When NiAs-type CrTe (P63/mmc) is calculated with SevenNet-0 (machine-learned potential), the volume is 23.3 Å³ per atom. As measured, it has a volume of 21.31 Å³/atom (diffraction).

When WPtSi (#62) is calculated with DFT (PBE), the mass density is 15.30 g/cm3, the average nearest-neighbor distance is 2.398 Å, the cell length a is 6.014 Å, the cell parameter along the b axis is 4.012 Å, the c is 7.322 Å and the ⟨d⟩ from the Pt site to its 4 NNs is 2.452 Å.

When Li2CuW2O8 (#2) (under uniaxial strain of +3% in the [100] direction, other dimensions fixed) is calculated with revPBE, the conduction-band effective mass is 1.33 m₀.

We ran DFT (PBEsol) on Sb5Sn (R32) and found that its mass density is 7.595 g/cm3, its average nearest-neighbor distance is 3.182 Å, its cell length a is 5.832 Å, its c is 16.20 Å and its ⟨d⟩ from the Sb site to its 12 NNs is 3.352 Å.

When Zr2Br3Cl5 (P1) is calculated with PBE+D3(BJ), the cell length a is 6.310 Å, the cell parameter along the b axis is 6.493 Å, the c is 7.618 Å, the mass density is 3.364 g/cm3, the average nearest-neighbor distance is 2.443 Å and the shortest bond length from Zr to its first coordination sphere is 2.328 Å.

When an atomically thin sheet of GeBi2Te4 is calculated with DFT (PBE) (remark: doubtful), the ionisation energy is 5.26 eV.

We ran HSE06 hybrid DFT on a sheet of GeCrTe3 (+1.2% biaxial strain in its plane) and found that its calculated bandgap energy is 1.13 eV.

When BaPbZrNbO6 (#25) is calculated with DFT (PBE), the volume is 14.4 Å³ per atom.

We ran DFT-LDA on TaMnIrAl (#216) and found that its volume is 13.6 Å³ per atom.

We ran DFT (PBEsol) on GaB4P5 (Cm) (+1.2% biaxial strain in the (001) plane) and found that its cell length a is 11.13 Å, its cell parameter along the b axis is 3.341 Å, its c is 8.168 Å, its mass density is 3.363 g/cm3, its average nearest-neighbor distance is 2.005 Å and its shortest bond length from P to its first coordination sphere is 1.959 Å.

We ran PBE+rVV10L on Sc4AlN5 (#139) (under uniaxial strain of +2% in the [100] direction, other dimensions fixed) and found that its calculated bandgap energy is 0.00 eV.

We ran DFT (PBE) on SiZrCN (P4/mmm) and found that its ΔHf is -0.35 eV per atom.

We ran r2SCAN+D3(BJ) on BN (F-43m) (at 3 GPa) and found that its volume is 5.8 Å³ per atom. Experimentally, BN (F-43m) at ambient pressure has a volume of 5.91 Å³/atom (diffraction).

When YScTaNbO8 (#3) (under uniaxial strain of -3.6% in the [001] direction, other dimensions fixed) is calculated with r2SCAN meta-GGA, the orientationally averaged effective hole mass (harmonic average) is 1.809 m₀, the E(ε) − E(0) is 15.41 meV atom⁻¹ and the axial stress under uniaxial loading (tensile positive) is -11.08 GPa.

When HfZr (#166) is calculated with r2SCAN meta-GGA, the average DOS within approximately ±0.2 eV of the Fermi level is 1.426 states/eV per atom, the mean magnitude of the group velocity on the Fermi surface is 4.531 10⁵ m/s, the shear modulus (VRH average) is 39.69 GPa, the modulus of elasticity (Hill average) is 104.8 GPa, the energy relative to the P-6m2 phase is 77.60 meV atom⁻¹ and the ν_VRH is 0.320.

When HfGeO4 (#115) is calculated with MACE-MPA-0 (machine-learned potential), the volume is 10.8 Å³ per atom. In the lab, HfGeO4 (I41/a) shows a volume of 10.34 Å³/atom (diffraction).